First-principles data

| compound | symmetry | functional | volume [Å³ per atom] | expt. |
|---|---|---|---|---|
| Cl2InS2Sc | Pmmn | DFT (r2SCAN) | 24.6 | - |
| Pt4BeZn2 | P4/mmm | DFT (r2SCAN) | 14.0 | - |
| Ba2NH (barium nitride hydride) | P63/mmc | r2SCAN+rVV10 | 22.6 | Ba2NH (R-3m): volume = 23.97 Å³/atom (293 K, diffraction) |
| CsSnVO4 | P3m1 | DFT (r2SCAN) | 23.3 | - |
| In2IrLi | Fm-3m | DFT (r2SCAN) | 17.0 | volume = 16.88 Å³/atom (diffraction) |
| RbAcHf2O6 | Pmn21 | DFT (r2SCAN) | 14.2 | - |
| Ga5Y3Zn6 | Immm | DFT (r2SCAN) | 17.8 | - |
| Cl7In2Tl3 | P1 | optB86b-vdW | 30.2 | - |
| As4K3Pd2 | Amm2 | r2SCAN+rVV10 | 30.6 | - |
| CeCl2La2O4 | I4/mmm | DFT (r2SCAN) | 17.5 | - |
| HgMnS2 | P-4m2 | DFT (r2SCAN) | 23.6 | - |
| FeF2 (iron(II) fluoride) | Pbca | r2SCAN+U | 11.3 | FeF2 (P42/mnm): volume = 12.17 Å³/atom (diffraction) |
| MoZn7 | Fm-3m | DFT (r2SCAN) | 14.3 | - |
| H3NO3Sb2 | P31m | r2SCAN+rVV10 | 13.4 | - |
| Ga2LaPd3 | P6/mmm | DFT (r2SCAN) | 18.3 | - |
| alpha-sodium manganese dioxide | C2/m | r2SCAN+U | 10.8 | volume = 10.70 Å³/atom (diffraction) |
| Ti2WC2N | P-3m1 | DFT (r2SCAN) | 10.0 | - |
| AsK2Pd | Cmcm | DFT-PBEsol | 27.1 | - |
| F6HfIn2 | P-3m1 | r2SCAN+rVV10 | 17.3 | - |
| BaTaOsP2 | I-4m2 | DFT (r2SCAN) | 21.0 | - |
| In2Na16S7 | I4/mmm | r2SCAN+rVV10 | 23.3 | - |
| H2KNa | R-3m | rev-vdW-DF2 | 17.9 | - |
| NaN3 | I4/mcm | DFT (r2SCAN) | 12.4 | - |
| GaLiPt2 | Fm-3m | DFT (r2SCAN) | 13.5 | - |